## Nb3Te4 (P63/m), -1% uniaxial strain along [1-100]
DFT (r2SCAN) results
volume: 26.3 Å³/atom
measured: unstrained Nb3Te4 (P63/m): volume = 25.69 Å³/atom (diffraction)

## NaEuCd2 (#123)
SevenNet-l3i5 (machine-learned potential) results
volume: 30.0 Å³/atom

## MgZn5O6 (#146)
DFT-PBEsol results
volume: 11.9 Å³/atom

## NiCu2Al (F-43m), at 3 GPa
PET-MAD-S 1.6 (machine-learned potential) results
volume: 11.4 Å³/atom